rev-vdW-DF2 gives orthorhombic Ni₈GeSi₃ (space group Imm2) (at 6 GPa) a computed band gap of 0.0 eV.

TPSS predicts that tetragonal Al₄CuCo (space group P4/mmm) has a computed band gap of 0.0 eV.

HSE06@PBE gives hexagonal potassium antimonide (+2% biaxial strain in the (0001) plane, other dimensions held) a computed band gap of 0.9 eV. Measurements on K3Sb (hexagonal, P63/mmc) find a band gap of 1.1 eV (n-type photocathode).

DFT (LDA) gives monoclinic HfSnCu₂O₄ (space group Cm) a computed band gap of 0.0 eV.

GW (G0W0 from PBE) gives WSSe (space group P-3m1) a computed band gap of 1.1 eV. Measurements on WSSe (P3m1) find an optical gap of 1.9 eV (film, 1 layer, 0 K, photoluminescence).

DFT-PBE gives rhombohedral GaSc₃O₆ (space group R3) (at 8 GPa) a computed band gap of 4.6 eV.

optB88-vdW predicts that orthorhombic HfGe₂TiO₈ (space group Pmm2) (+1% uniaxial strain along [010]) has a computed band gap of 2.0 eV.

HSE06@PBE gives monoclinic magnesium metagermanate (space group C2/m) a computed band gap of 4.4 eV. Experiment gives MgGeO3 (Pbca) an optical gap of 5.68 eV (polycrystal, 295 K, diffuse reflectance).

revPBE predicts that PdNiGeSi (space group Pmn21) (+1% biaxial strain in the (100) plane, other dimensions held) has a computed band gap of 0.0 eV.

RPBE predicts that Ba2TiMoO6 (space group P4/mmm) (-1.5% biaxial strain in the (001) plane) has a computed band gap of 0.0 eV.

hybrid DFT (HSE06) gives tetragonal BaTiO3 (space group P4mm) (+1% uniaxial strain along [001], other dimensions held) a computed band gap of 3.3 eV. As measured, BaTiO3 (P4mm) has a band gap of 3.2 eV (undoped).

DFT-PBEsol predicts that CuGaO2 (space group R3m) (-1.5% biaxial strain in the (0001) plane) has a computed band gap of 0.0 eV. Measurements on unstrained CuGaO2 (delafossite) find an optical gap of 3.6 eV (direct absorption edge).

DFT-PBEsol predicts that trigonal MnLi₂N₂ (space group P3̄m1) (-0.75% uniaxial strain along [1-100]) has a computed band gap of 0.2 eV.

DFT (r2SCAN) gives tetragonal NiPtHf₂Ge₂ (space group P4̄m2) (+2% biaxial strain in the (001) plane) a computed band gap of 0.4 eV.

GW (G0W0 from PBE) gives trigonal ZnMg₂O₃ (space group P3̄m1) (-1% biaxial strain in the (0001) plane) a computed band gap of 5.6 eV.

HSE06@PBE gives triclinic In₄SeS₃ (space group P1) (-1.5% biaxial strain in the (001) plane) a computed band gap of 1.6 eV.

WC predicts that cubic lead fluoride (space group Fm3̄m) has a computed band gap of 4.3 eV. In the lab, it shows a band gap of 5.0 eV (cubic).

HSE06@PBE gives monoclinic GeSi₂N₄ (space group Cc) (+0.5% biaxial strain in the (010) plane) a computed band gap of 4.5 eV.

B3LYP predicts that InGaAlSb3 (space group Imm2) (+1% biaxial strain in the (100) plane) has a computed band gap of 1.0 eV.

HSEsol gives zircon-type lutetium orthovanadate (space group I4₁/amd) (+1.5% uniaxial strain along [001]) a computed band gap of 4.3 eV. As measured, unstrained LuVO4 (I41/amd) has a band gap of 3.8 eV (single crystal).

rSCAN predicts that cubic IrRu₂Nb (space group Fm3̄m) (on the lattice of NbRu2Al) has a computed band gap of 0.0 eV.

HSE06@PBE predicts that rhombohedral Zn₂SeTe (space group R3m) (+1.5% biaxial strain in the (0001) plane) has a computed band gap of 1.4 eV. In the lab, unstrained ZnSe0.5Te0.5 (alloy, F-43m) shows a band gap of 2.3 eV.

DFT-PBE predicts that hexagonal Co₆LiN₄ (space group P6̄m2) has a computed band gap of 0.0 eV.

GW (G0W0 from PBEsol) predicts that MoSTe (space group R3m) (+3.6% biaxial strain in the (0001) plane) has a computed band gap of 0.4 eV.